Calculated properties

Compound & Symmetry & Case & Theory & Calculated band gap [eV] & lab value \\
\hline
AgCO3 & R-3c & +3% biaxial strain in the (0001) plane & r2SCAN meta-GGA & 0.00 & - \\
Mg$_4$ZrScFe$_2$Rh$_8$ & I4/mmm & - & r2SCAN meta-GGA & 0.00 & - \\
Ag$_2$GeS$_3$ & Cmc2$_1$ & - & DFT (PBEsol) & 0.43 & band gap 1.98 eV (optical absorption edge) \\
Sn$_3$Si$_2$GeN$_8$ & Cm & at 10 GPa & GW (G0W0@PBEsol) & 2.49 & - \\
Mg$_3$SnSi$_2$O$_8$ & C2/m & - & mBJ & 3.24 & - \\
CaTeF6 & Immm & on the lattice of SrTeF6 & DFT (PBEsol) & 4.36 & - \\
MoIrRh$_3$Ni$_3$ & P$\bar{4}$m2 & - & HSE06 hybrid DFT & 0.00 & - \\
TiSe$_2$ (titanium diselenide) & P6$_3$mc & -3% biaxial strain in the (0001) plane & HSE06+D3(BJ) & 0.00 & unstrained TiSe2 (1T, normal state (1x1x1), P-3m1): band gap 0.07 eV (300 K, earlier equilibrium experiments) \\
LaPdCuCd & R3m & - & HISS+SOC & 0.00 & - \\
BaAg$_2$Pd & Cmcm & -0.8% biaxial strain in the (100) plane & DFT (PBEsol) & 0.00 & - \\
Sc$_3$RuCoGa$_4$ & P$\bar{6}$ & - & MS0 & 0.00 & - \\
GaAl$_4$N$_2$As$_3$ & I$\bar{4}$m2 & at 12 GPa & HISS & 0.44 & - \\
TaCu$_2$Al & P6$_3$/mmc & - & HSE06 hybrid DFT & 0.00 & - \\
RhNiZnGa & F-43m & - & HSE06 hybrid DFT & 0.00 & - \\
CaLaAuSSe2 & Cmcm & at 4 GPa & M08-SO & 4.03 & - \\
AlB2Sb3 & P63mc & - & sX-LDA & 0.00 & - \\
Zr$_2$N$_2$O & I4/mmm & +2% biaxial strain in the (100) plane & GW (G0W0@HSE06) & 3.29 & - \\
C8H8N2Se2 & C2/c & at 3 GPa & HSE06+D3 & 1.51 & - \\
AgCu$_4$CoSn$_2$ & Pmm2 & +2% biaxial strain in the (010) plane, other dimensions held & PBEsol+DMFT & 0.00 & - \\
Na3SeH & Pm-3m & - & HSE06 hybrid DFT & 3.86 & - \\
Co$_2$Pt$_4$AuCu & P4mm & +1.5% biaxial strain in the (110) plane & DFT (PBEsol) & 0.00 & - \\
VPd$_5$Si & P4/mmm & - & PBEsol+DMFT & 0.00 & - \\
CrInF$_6$ & R$\bar{3}$ & - & DFT (PBEsol) & 1.63 & - \\
Ta$_3$Co$_5$ & Cmmm & at 4 GPa & SG4 & 0.00 & - \\